| crystal | space group | case | functional | remark | result | experiment |
|---|---|---|---|---|---|---|
| FeCo2Zn3 | Cmmm | - | PET-OMat-S (machine-learned potential) | - | volume per atom 12.4 Å³ per atom | - |
| CdMg3Se4 | Pmm2 | - | HSE06 | - | formation energy -1.25 eV atom⁻¹ | - |
| alpha-ThSi2-type strontium disilicide | - | - | PBEsol | - | volume per atom 22.0 Å³ per atom | volume = 22.63 Å³/atom (diffraction) |
| VWS2Se2 | P-3m1 | - | LDA | doubtful | volume per atom 17.8 Å³ per atom | - |
| Mo7Co6 | R-3m | +1.5% uniaxial strain along [1-100] | HSE06 | - | density of states N(E) averaged over approximately EF ± 0.4 eV 0.578 states/eV per atom; strain energy 2.525 meV atom⁻¹; σ (uniaxial, tension positive) 3.758 GPa | - |
| Ni5Cu3In4 | P3m1 | - | r2SCAN | - | formation energy -0.03 eV atom⁻¹ | - |
| tetragonal double perovskite Cs2AgAuCl6 | - | - | PBEsol | - | electron band mass 0.27 m_0 | - |
| Hg3Sn2Se2Te3 | C2/m | - | PBEsol | - | Debye temperature derived from elastic moduli 163.6 K | - |
| CaBr2 | R-3m | - | r2SCAN+rVV10 | - | volume per atom 32.3 Å³ per atom | CaBr2 (Pnnm): volume = 32.74 Å³/atom (diffraction) |
| V6MoFe | Pm-3 | - | r2SCAN | - | volumetric mass density 7.171 g/cm^3; average distance from each atom to its closest neighbor 2.388 Å; lattice constant a 4.731 Å; minimum Mo–neighbor distance d_min 2.659 Å | - |
| C12H14MnN4O14 | P-1 | - | HSE06 | - | calculated band gap 0.84 eV | - |
| TiGe2 | P6222 | - | r2SCAN | - | lattice constant a 4.919 Å; c 6.783 Å; volumetric mass density 6.770 g/cm^3; average distance from each atom to its closest neighbor 2.668 Å | TiGe2 (TiSi2 type, Fddd): density = 6.69 g/cm³ (X-ray) |
| VWB4 | Pmma | - | r2SCAN | - | lattice constant a 3.027 Å; b-axis length 3.130 Å; c 10.49 Å; volumetric mass density 9.290 g/cm^3; average distance from each atom to its closest neighbor 1.930 Å | - |
| WB4 (tungsten tetraboride) | Immm | - | WC | - | density of states N(E) averaged over approximately EF ± 0.2 eV 0.083 states/eV per atom | - |
| CaC2 (calcium dicarbide) | I4/mmm | (110) plane strained biaxially by -3.6% | PET-OMAD-S (machine-learned potential) | - | volume per atom 14.5 Å³ per atom | unstrained CaC2 (P-1): volume = 16.32 Å³/atom (diffraction) |
| cubic cuprous nitride | - | - | r2SCAN+D3(BJ) | - | calculated smallest valence-to-conduction band gap at the same k-point 0.806 eV | Cu3N (Pm-3m): smallest direct gap = 1.77 eV (direct Tauc gap, N-rich film sputtered in N2+Ar at 3.5 Pa, surface oxidised, transmission) |